Simulation summary

* As4Se3S3, sheet: PBE (remark: doubtful) a 4.545 Å
* Ge4Si (space group C2/m): PBEsol a 13.21 Å, lattice parameter b 3.990 Å, c-axis lattice parameter 9.750 Å
* Nb7TiN8 (space group Pmm2): r2SCAN a 2.965 Å, lattice parameter b 11.05 Å, c-axis lattice parameter 5.140 Å
* VNb2ScB4 (space group Amm2), Ta_V, 1 in 4: PBE a 6.240 Å, lattice parameter b 3.321 Å, c-axis lattice parameter 8.761 Å, mean distance between the dopant and its 6 nearest neighbours 2.418 Å, volumetric strain based on volume per atom 1.248 %
* KCl, Se_Cl, 1 in 16: PBEsol a 6.252 Å, mean distance between the dopant and its 6 nearest neighbours 3.214 Å, volumetric strain based on volume per atom 1.414 %
* rock-salt ZnO: PBE (remark: doubtful) a 4.330 Å; vs experiment: a = 4.28 Å (powder, energy-dispersive synchrotron X-ray diffraction)
* SnO2 (space group P3121): PBE a 5.482 Å, c-axis lattice parameter 6.383 Å
* KLaTi2O6 (space group Amm2), Cl substituting for O (site 3 of 3), 1 in 18: PBE a 8.575 Å, lattice parameter b 5.556 Å, c-axis lattice parameter 5.560 Å, mean distance between the dopant and its 2 nearest neighbours 2.432 Å, volumetric strain based on volume per atom 7.694 %
* Fe2P2S3Se3 (space group Cm): rVV10 a 6.121 Å, lattice parameter b 10.63 Å, c-axis lattice parameter 6.824 Å, density 3.974 g cm⁻³, average nearest-neighbor distance 2.209 Å, angle β between the conventional lattice vectors a and c 107.5 °
* NiCoFe2 (space group P4/mmm): PBEsol a 2.861 Å, c-axis lattice parameter 5.368 Å, density 8.665 g cm⁻³, average nearest-neighbor distance 2.426 Å, shortest interatomic contact 2.425 Å
* Cu (space group Fm-3m), Ag substituting for Cu, 1 in 27: r2SCAN a 3.603 Å, mean distance between the dopant and its 12 nearest neighbours 2.591 Å, volumetric strain based on volume per atom 2.035 %
* AlYO3 (space group R3), P_O (next to 2 Al), 16.7% P: PBE a 5.339 Å, c-axis lattice parameter 16.60 Å, mean distance between the dopant and its 2 nearest neighbours 2.640 Å, volumetric strain based on volume per atom 9.523 %
* MnP (space group Pnma): PBEsol a 5.142 Å, lattice parameter b 3.072 Å, c-axis lattice parameter 5.796 Å; vs experiment: a = 5.26, b = 3.173, c = 5.916 Å (diffraction, on the paper's own axes)
* tetragonal Fe2BaAs2: PBEsol a 3.908 Å, c-axis lattice parameter 12.34 Å; vs experiment: a = 3.957, c = 12.969 Å (tetragonal ThCr2Si2-type, 175 K, neutron powder diffraction)
* Pb3SiC2, ultrathin sheet: PBEsol a 3.354 Å, thickness d from the bottommost to the topmost atom 8.905 Å
* ZrY2SiO7 (space group Cm): LDA a 6.785 Å, lattice parameter b 9.038 Å, c-axis lattice parameter 5.145 Å, density 4.381 g cm⁻³, average nearest-neighbor distance 1.847 Å, mean bond length at the Zr site for 4-fold coordination 1.960 Å